First-principles data

HSE06@PBE predicts that an ultrathin sheet of ordered InSe₀.₇₅S₀.₂₅ (isotropic in-plane strain of +1.6%) (remark: doubtful) has an E_vac − E_CBM of 4.36 eV. PBE gives Ti3AlN [Pm-3m] (+3% uniaxial strain along [110], other dimensions held) (remark: without LO-TO splitting) a highest phonon wavenumber at q = 0 (without LO–TO splitting) of 607 cm^-1. PBEsol+SOC gives an ultrathin sheet of ordered In₀.₅Ga₀.₅S (isotropic in-plane strain of -1%) a theoretical smallest direct gap of 2.276 eV. r2SCAN gives WTiO₄ [Pmn2₁, No. 31] (+2% (001) biaxial strain, out-of-plane dimension fixed) a theoretical energy band gap of 0.00 eV. PBE predicts that CoPdF4 [Cmmm] (+1% biaxial strain in the (001) plane) has a volume of 13.3 Å³ per atom. PBE+D3 predicts that an ultrathin sheet of Sb₄Ga₂Se₆Te₃ (isotropic in-plane strain of +4%) (remark: doubtful) has an E_vac − E_CBM of 4.34 eV. PBEsol predicts that ordered W₀.₅Mo₀.₅Se₃ [P4/mmm, No. 123] (P = 4 GPa) has a theoretical energy band gap of 0.00 eV. PBEsol predicts that TiAl3 [I4/mmm] (on the lattice of VAl3) has a minimum optical phonon frequency ω_min at the Γ point (imaginary modes negative) of 231.3 cm^-1. PBEsol predicts that ScGa₂AlO₆ [R3, No. 146] (uniaxially strained by +2.4% along [0001]) has an average strain perpendicular to the loading direction of -0.515 %. MACE-MPA-0 (machine-learned potential) gives wurtzite cadmium telluride [P6₃mc, No. 186] (remark: without LO-TO splitting) a highest phonon wavenumber at q = 0 (without LO–TO splitting) of 131 cm^-1. Experiment gives CdTe (F-43m) a highest zone-centre phonon of 141 cm⁻¹ (Raman scattering). PBE+D2 predicts that RuCu₂Al₆ [I4/mmm, No. 139] has a theoretical energy band gap of 0.00 eV. PET-OMat-S (machine-learned potential) gives MnFeNi₂ [I4̄m2, No. 119] (uniaxially strained by -0.75% along [100]) (remark: not the ground state) an E(ε) − E(0) of 0.280 meV per atom and a σ (uniaxial, tension positive) of -1.049 GPa. WC predicts that ordered Sn₀.₃₇₅Si₀.₁₂₅Ge₀.₅ [Cm, No. 8] (+0.5% equibiaxial strain in (001)) has an E(ε) − E(0) of 0.447 meV per atom and a ⟨σ_∥⟩ (tension positive) of 0.514 GPa. MACE-MPA-0 (machine-learned potential) gives L10 TiGa (uniaxially strained by +2.4% along [001]) a volume of 15.8 Å³ per atom. PBE predicts that ordered Mg₀.₅Zn₀.₅O [P3m1, No. 156] (P = 7.5 GPa) has a lattice parameter a of 3.223 Å, a lattice constant c of 10.33 Å, a calculated density of 4.351 g/cm3, an average nearest-neighbor distance of 1.959 Å, a smallest first-neighbour distance of oxygen of 1.947 Å and a longest center-to-vertex distance in the O coordination polyhedron of 1.977 Å. r2SCAN gives Pd₂Ni₅ [R3̄m, No. 166] (spin-polarized, FM) (remark: doubtful: the average over energy may be far from the value at the Fermi level itself, and can even change the other way) a density of states N(E) averaged over approximately E_F ± 0.4 eV of 1.151 states/eV per atom.